Calculations on the (10-10) surface of Sr2Ag3In6 (P-62m) (14.6 Å film) with PET-MAD-S 1.6 (machine-learned potential) yield an E_surf of 0.74 J/m².

With r2SCAN+D3(BJ)-ATM, we obtain for As substituting for S in NaScS2 (R-3m) (1 in 14) a total spin magnetic moment of the cell of 1 μB and a max. atomic spin moment ms of 0.388 μB.

With r2SCAN, we obtain for the (100) surface plane of Nb3Ti2N5 (C2/m, #12) (10.2 Å film) an E_surf of 1.68 J/m².

With LDA, we obtain for the (101) surface of U2BiN2 (I4/mmm) (11.0 Å film) a calculated electronic band gap of 0.00 eV.

With LDA, we obtain for the neutral H_i defect in NbHf4CN4 (R3m, #160) (30-atom cell) a density of electronic states g(E) within roughly 0.4 eV on either side of the Fermi level of 0.295 states/eV per atom.

Calculations on the (10-10) surface plane of Al2Ti (P6_3/mmc, #194) (13.2 Å film) with BEEF-vdW yield a work function Φ of 4.25 eV.

With SevenNet-l3i5 (machine-learned potential), we obtain for the (101) surface plane of Cu3ScY2 (P4/mmm, #123) (9.6 Å film) an E_surf of 1.08 J/m².

With r2SCAN+rVV10, we obtain for NbFeSr2O6 (P2_1/c, #14) (remark: not the ground state) a max. atomic spin moment ms of 4.064 μB.

Calculations on NiCuSrP2 (I-4m2, #119) with r2SCAN yield a density of electronic states g(E) within roughly 0.2 eV on either side of the Fermi level of 0.300 states/eV per atom.

Calculations on the Na_Sr defect (4-fold site) in HfSrO3 (Cmcm, #63) (25% Na) with HSE06 (remark: doubtful: the k-mesh, or the interpolation on it, may be too coarse) yield a calculated widest band gap in the vicinity of the Fermi level of 5.151 eV. When undoped HfSrO3 (cubic perovskite, Pm-3m) is measured, the band gap is 6.1 eV.

Calculations on the (110) surface of Ti2TaNbC4 (P4mm) (8.8 Å film) with PBEsol yield a calculated electronic band gap of 0.00 eV.

With r2SCAN, we obtain for Sr2Pt3ZnGe4 (P-4m2) a density of electronic states g(E) within roughly 0.4 eV on either side of the Fermi level of 0.395 states/eV per atom.

With HSE06, we obtain for the Cl_S defect in CoBaSO (P2_1/m, #11) (1 in 8) a calculated widest band gap in the vicinity of the Fermi level of 1.985 eV, a calculated gap between the highest occupied and lowest unoccupied levels of 1.985 eV, a total spin magnetic moment of the cell of 1 μB and a max. atomic spin moment ms of 2.472 μB. Experimentally, undoped CoBaSO (Cmcm) has a band gap of 1.3 eV (single crystal, 295 K, optical conductivity from reflectance).

Calculations on the (10-10) surface plane of Au2YMg (P6_3/mmc, #194) (4.0 Å film) with HSE06 yield a calculated electronic band gap of 0.00 eV.

Calculations on the (11-20) surface plane of Ti3HfC2N2 (R3m, #160) (6.1 Å film) with r2SCAN yield a density of electronic states g(E) within roughly 0.2 eV on either side of the Fermi level of 0.505 states/eV per atom.

With MS0, we obtain for a neutral P-on-Al antisite (site 2 of 6) in Al3NP2 (P3m1) (36-atom cell) a calculated widest band gap in the vicinity of the Fermi level of 0.616 eV and a calculated gap between the highest occupied and lowest unoccupied levels of 0.616 eV.

With rVV10, we obtain for the neutral V_Cl defect (site 2 of 3) in MnCaCl6 (C2, #5) (32-atom cell, from the pure elements) a formation energy of 1.33 eV.

Calculations on TiTa3C3Si (Cm, #8) with PBEsol yield a calculated electronic band gap of 0.00 eV.

Calculations on the (100) surface plane of Nb3B4 (Immm, #71) (6.3 Å film) with r2SCAN yield a calculated electronic band gap of 0.00 eV. As measured, bulk Nb3B4 (Immm) has a band gap of 0 eV (metallic, no gap).

With MACE-MPA-0 (machine-learned potential), we obtain for FeCoNi5Pt (Immm) a G_Hill of 106.2 GPa, a modulus of elasticity (Hill average) of 274.2 GPa, a highest Γ-point phonon frequency of the simulation cell of 281.1 cm-1, a formation energy referenced to the Fm-3m phases of FeCoPt6 and FeCoNi6 of -10.66 meV per atom, an isotropic Poisson ratio (VRH) of 0.291 and a longitudinal wave speed cL in a polycrystal of 5.827 km s⁻¹.

Calculations on Al4Ni2Co (C2/m, #12) with MACE-MPA-0 (machine-learned potential) yield a volume of 12.3 Å³/atom.

With vdW-DF3-opt1, we obtain for the Y_La defect in La2BaO4 (Fd-3m, #227) (1 in 8) (remark: doubtful: it includes the strain energy of another functional's geometry) a ΔE_sub of -0.50 eV.

Calculations on the (11-20) surface plane of CaMg2PBi (P3m1, #156) (8.9 Å film) with HISS yield a calculated electronic band gap of 1.61 eV.

With HSE06, we obtain for the neutral V_N defect (site 2 of 4) in Ti2HfN3 (P-1, #2) (24-atom cell, from the pure elements) (remark: doubtful: it includes the strain energy of another functional's geometry) a formation energy of 2.76 eV.

With HISS+SOC, we obtain for the (110) surface plane of L21 InPd2Ti (11.2 Å film) a density of electronic states g(E) within roughly 0.2 eV on either side of the Fermi level of 0.449 states/eV per atom.

With HSE06+D3(BJ), we obtain for W2NbS3Te2Se (Cm, #8) (remark: doubtful: it includes the strain energy of another functional's geometry) a ΔEf of -0.71 eV/atom.

With HSE06, we obtain for the Sn_Al defect in cubic Laves phase Al2La (1 in 32) (remark: doubtful: it includes the strain energy of another functional's geometry) a ΔE_sub of -0.24 eV.

Calculations on a (11-20)-oriented film of PdRbF6 (about 8 Å thick (on the ordered crystal's own axes)) with GAM yield a work function Φ of 8.90 eV.

With HSE06, we obtain for the (101) surface plane of AlHf4P (P4/mcc, #124) (6.1 Å film) a density of electronic states g(E) within roughly 0.2 eV on either side of the Fermi level of 0.633 states/eV per atom.

With PBEsol, we obtain for the Hg_Al defect (13-fold site) in Al16Ir7Ti6 (Fm-3m, #225) (1 in 16) a ΔE_sub of 2.04 eV.

With r2SCAN, we obtain for S substituting for Se (site 3 of 3) in La6GeSe5 (C2/m) (1 in 15) a density of electronic states g(E) within roughly 0.4 eV on either side of the Fermi level of 0.492 states/eV per atom.

With optB86b-vdW, we obtain for a two-dimensional structure of InSbS (C2/m, #12) (4 layers) a CBM depth below vacuum of 4.16 eV.